Simulation summary

Within r2SCAN+D3(BJ), MgIrF6 (R-3) is found to have a magnetic moment of 0.1 μB per atom.
Ag3Au3O4 (R-3m) was studied in r2SCAN meta-GGA, where its volume per atom equals 17 Å³ per atom.
β-GaSe (P63/mmc) (-2% uniaxial strain along [11-20]) was studied in HSE06+D3, where its volume per atom equals 25 Å³ per atom. When unstrained GaSe (P63/mmc) is measured, the volume is 24.24 Å³/atom (diffraction).
Within HSE06 hybrid DFT, Ge7Si2C (R3m) (under 12 GPa) is found to have a calculated E_gap of 0.0 eV.
C3H3IN2O3 (P21/m) was studied in rVV10 (remark: without LO-TO splitting), where its highest optical phonon frequency at Γ equals 3107 cm-1.
Within DFT-LDA, RuPd3Ge4 (Pm) ((001) plane strained biaxially by +2%) is found to have a density of states N(E) averaged over approximately EF ± 0.2 eV of 0.411 states/eV per atom.
lithium ytterbium sulfide (R-3m) was studied in r2SCAN meta-GGA, where its electron band mass equals 0.44 m₀.
Within PET-OMat-S (machine-learned potential), Hf8Ir4As3P (Cm) is found to have a polycrystalline shear modulus in the Voigt-Reuss-Hill approximation of 64.53 GPa, a VRH Young's modulus of 168.9 GPa, a Poisson's ratio νH in the Hill approximation of 0.309, a polycrystalline longitudinal elastic wave velocity vl of 4.143 km s⁻¹, a shear sound speed (polycrystalline) of 2.178 km s⁻¹ and a Debye temperature (elastic) of 273.1 K.
Within r2SCAN meta-GGA, K3ClBr2 (P-3m1) is found to have a single-crystal elastic constant C33 of 24.36 GPa, a single-crystal elastic constant C44 of 13.83 GPa, a Poisson's ratio νH in the Hill approximation of 0.269, a polycrystalline longitudinal elastic wave velocity vl of 3.402 km s⁻¹, a shear sound speed (polycrystalline) of 1.911 km s⁻¹ and a Debye temperature (elastic) of 194.7 K.
Mg4La2PtAg (Amm2) was studied in DFT (PBEsol), where its min. optical phonon freq. at Γ (imag. as negative) equals 61.34 cm-1.
GeC (P-4m2) (on the lattice of SiC) was studied in DFT (PBEsol), where its density of states N(E) averaged over approximately EF ± 0.2 eV equals 0.302 states/eV per atom.
Within DFT (PBEsol), Al4P2AsSb (P3m1) is found to have a min. optical phonon freq. at Γ (imag. as negative) of 45.96 cm-1.